Computed values

With r²SCAN, we obtain for palladium indium arsenide (Pd4InAs3) (Imm2, #44) a mass density of 8.93 g/cm^3, an E_coh of 3.81 eV atom⁻¹ and a density of states at the Fermi level of 0.372 per eV per atom. Calculations on spinel nickel germanate (111) with r²SCAN yield a surface energy σ of 1.9 J/m2. With r²SCAN, we obtain for the (112) surface of NiRh3 (I4/mmm) a surface energy σ of 2.1 J/m2. Experiment gives Sr2Cu2CoO2Se2 (I4/mmm) a volume of 16.72 Å³/atom (298 K, diffraction). Calculations on Sr2Cu2CoO2Se2 (I4/mmm, #139) with r²SCAN yield a volume per atom of 17 Å³/atom. Calculations on cubic boron arsenide (F-43m, #216) with AFQMC on cohesion (with the RPA's size correction) yield an E_coh (AFQMC) of 4.63 eV atom⁻¹ and a relative correlation contribution to the cohesive energy of 40 %. Calculations on ordered BeTe0.5Se0.5 (I-42d, #122) with HSE06 yield a calculated direct band gap of 2.93 eV. With r2SCAN+U, we obtain for Li4Al3Cr3Sb2O16 (Cm, #8) a maximum local moment m_max of 2.42 μB, a net magnetization of 0.00 T and a min(E_non-FM) − EFM of -18 meV per magnetic atom. With r²SCAN, we obtain for CaMg2 intermetallic (P6_3/mmc, #194) a mass density of 1.75 g/cm^3, a decomposition energy ΔEd (compound minus competing phases) of -55 meV atom⁻¹, an E_coh of 1.97 eV atom⁻¹ and a density of states at the Fermi level of 0.56 per eV per atom. Calculations on scandium nickel boride (Sc2Ni6B) (Fm-3m, #225) with r²SCAN (remark: the magnetic order is undecided) yield a total magnetic moment per atom of 0.1 μB/atom. With r²SCAN, we obtain for NaYZrS4 (P2/m) a total magnetic moment per atom of 0.0 μB/atom. With GW (G₀W₀@HSE06), we obtain for Ca3AlN3 (P21/c) a calculated electronic band gap of 4.2 eV. With r²SCAN, we obtain for thallium strontium oxide (Tl2Sr2O5) (Cmc2_1, #36) a modulus of rigidity of 35 GPa and a Young's modulus (Y) of 93 GPa.